First-principles data

crystal, symmetry, case, method, remark, result, measured
Tl2AlF5, I4mm, -, rev-vdW-DF2, doubtful, lattice constant c 8.092 Å, -
BaCuSn2, Cmcm, "(001) surface, 6.9 Å film", r2SCAN, -, computed band gap Eg 0.00 eV, -
Co2In3, P-3m1, "neutral In vacancy (11-fold site), 30-atom cell, In-rich", r2SCAN, "doubtful: the cells may differ in a second way, such as a distortion that only some of them made, so their differences needn't come from the stated change", formation energy E_f 0.80 eV, -
perovskite InCrO3(100) slab, -, 10.7 Å thin film, PBEsol, not the ground state; doubtful, WF 4.64 eV, -
Zn3Al, P4/mmm, "substitutional Ag on the Zn site (next to 4 Al and 8 Zn), 1 out of 24", r2SCAN, -, lattice parameter along the a axis 2.782 Å; lattice constant c 7.710 Å; average distance from the impurity site to the 12 nearest atoms 2.788 Å; relative variation of the volume per atom 0.585 %, -
NiAu2Zn, P4/mmm, "neutral N interstitial, 32 atoms per supercell", r2SCAN, -, mean density of states in a window of roughly ±0.4 eV centred on EF 0.401 states/eV per atom, -
FePd5, -, "(010)-oriented film, thickness ≈ 11 Å, Ni substituted for the outermost Pd", r2SCAN, doubtful, mean density of states in a window of roughly ±0.2 eV centred on EF 0.743 states/eV per atom, -
Sc4As2SeS, P2/m, "neutral Sc vacancy (next to 3 As, 2 S and 1 Se), 32 atoms per supercell", LDA, -, mean density of states in a window of roughly ±0.4 eV centred on EF 0.324 states/eV per atom, -
KNaMoO2F4(100) slab, P4/nmm, 12.0 Å thin film, HSE06, "doubtful: the cells may differ in a second way, such as a distortion that only some of them made, so their differences needn't come from the stated change", computed minimum vertical band gap 4.624 eV, -
L12 VIr3, -, "substitutional Pd on the Ir site, 1 out of 24", HISS, -, mean density of states in a window of roughly ±0.4 eV centred on EF 0.335 states/eV per atom, -
Co4B3, C2/c, "neutral B vacancy (10-fold site), 42 atoms per supercell", r2SCAN, -, mean density of states in a window of roughly ±0.4 eV centred on EF 0.650 states/eV per atom; electron spin polarization in an energy window around EF -45.76 %; net spin magnetization integrated over the cell 24.17 Bohr magnetons; maximum local spin moment 1.322 Bohr magnetons, -
TaMoS3Se, R3m, "neutral Se vacancy, 24 atoms per supercell", r2SCAN, "doubtful: the cells may differ in a second way, such as a distortion that only some of them made, so their differences needn't come from the stated change", mean density of states in a window of roughly ±0.4 eV centred on EF 0.428 states/eV per atom, -
PdF3 (palladium trifluoride), P321, "(10-10) surface plane, 10.9 Å thin film", PBEsol, -, mean density of states in a window of roughly ±0.2 eV centred on EF 0.687 states/eV per atom, -
Ga3B2P3Sb2, R3m, "(11-20) surface, 3.8 Å film", LDA, -, computed minimum vertical band gap 1.243 eV, -
Mg8SiGe3, Pm-3m, "neutral Mg vacancy, 24 atoms per supercell", HSE06, -, computed widest band gap in the vicinity of the Fermi level 0.489 eV; computed electronic gap between occupied and empty levels 0.000 eV, -
FeRh2Ge, -, "(100)-oriented film, ca. 8 Å thick, in the ordered crystal's own setting", HSE06, -, mean density of states in a window of roughly ±0.2 eV centred on EF 0.343 states/eV per atom; electron spin polarization in an energy window around EF -2.38 %; maximum local spin moment 3.644 Bohr magnetons, -
tetragonal rutile vanadium dioxide, -, -, MACE-MPA-0 (machine-learned potential), -, average volume per atom 10.3 Å^3/atom, volume = 9.77 Å³/atom (diffraction)
WMo, Cmme, "(010) surface, 8.9 Å film", optB88-vdW, -, mean density of states in a window of roughly ±0.2 eV centred on EF 0.857 states/eV per atom, -
CrAl, Imma, "neutral Cr vacancy, 36 atoms per supercell", PBEsol+DMFT, -, largest long-lived d-shell local moment in the paramagnetic state 1.618 Bohr magnetons; largest instantaneous d-shell moment m_inst 2.531 Bohr magnetons, -
TaNbMo6, P4/mmm, "neutral Nb on the Mo site (site 3 of 3), supercell size: 32 atoms, reference: pure elements", PET-MAD-S 1.6 (machine-learned potential), -, formation energy E_f 0.13 eV, -
Ba3Fe2SnO9, P4/mmm, -, HSE06, -, mean density of states in a window of roughly ±0.4 eV centred on EF 0.075 states/eV per atom; electron spin polarization in an energy window around EF 91.76 %; maximum local spin moment 3.713 Bohr magnetons, -
trigonal lutetium trihydride, -, "substitutional Hf on the Lu site, 1 out of 6", r2SCAN+SOC, -, substitution energy 1.19 eV, -
LT-TiPtGe, -, "substitutional Ta on the Ge site, 1 out of 8", HSE06, doubtful: it includes the strain energy of another functional's geometry, substitution energy 3.79 eV, -
YPd7, Fm-3m, "neutral Y vacancy, 32 atoms per supercell", HSE12s, doubtful, mean density of states in a window of roughly ±0.4 eV centred on EF 0.766 states/eV per atom, -